Calculated properties

compound	space group	case	measured	functional	remark	result
AuPd₃	Pm-3m	on the lattice of Cu3Au	-	PET-OMat-S (machine-learned potential)	-	lowest optical phonon at the zone centre (negative if imaginary) 172.8 cm⁻¹
W4S5Se3	P3m1	-2% biaxial strain in the (0001) plane	-	PET-OMAD-S+D3(BJ) (machine-learned potential)	-	volume 17 Å³ per atom
CrBr2	P-3m1	-	CrBr2 (monoclinic, C2/m): formation enthalpy = -302.1 kJ/mol (298 K)	r²SCAN	doubtful: it includes the strain energy of another functional's geometry	formation energy -1.1 eV per atom
NaLiV2O4	P-3m1	-	-	PET-MAD-S 1.6 (machine-learned potential)	-	lowest optical phonon at the zone centre (negative if imaginary) 98.60 cm⁻¹
CHgRu₃	Pm-3m	-3% uniaxial strain along [110]	-	PBEsol	doubtful	net magnetic moment 0.0 μB per atom
tetragonal zirconium dioxide	-	-3.6% biaxial strain in the (110) plane	-	revPBE	-	mean electron effective mass 0.74 electron masses
Al₃C₅Ta₃	P6₃/mmc	-	-	r²SCAN	-	density of states within about 0.4 eV of the Fermi level 0.243 states/eV per atom
Mn₂O₅Sr₂	Pbam	+1.5% biaxial strain in the (010) plane	Mn2O5Sr2 (Pbam): ordered moment = 3.44 μB (for Mn, at 20 K, by neutron diffraction, on a powder)	r²SCAN	not the ground state	largest spin moment on one atom 3.649 μB; energy relative to the unstrained cell 3.694 meV/atom; mean in-plane stress, positive in tension 3.247 GPa
CdZn4O5	I-4m2	-	-	r²SCAN	-	mean electron effective mass 0.14 electron masses
O₁₀SbTa₂V	Pm	-	-	LDA	-	formation energy -2.6 eV per atom
Hf2SiGeO8	I-4	-	-	PBEsol	-	volume 10 Å³ per atom
AlMo₃W₂	Pm	+1% biaxial strain in the (100) plane	-	PBEsol	-	calculated band gap 0.0 eV
Cr3Si	Fm-3m	+3% biaxial strain in the (110) plane	-	revPBE	doubtful	density of states within about 0.2 eV of the Fermi level 0.629 states/eV per atom; mean Fermi velocity 2.451 10⁵ m/s; spin polarisation near the Fermi level -64.75 %; largest spin moment on one atom 1.458 μB
V4CN3	Cmmm	-	-	LDA	-	formation energy -1.4 eV per atom
Ge₂SSe	-	nanosheet, +2.4% biaxial strain in its plane	-	HSE06@PBE	-	electron affinity 3.3 eV
B1 tin carbide	-	-	-	LDA	-	volume 13 Å³ per atom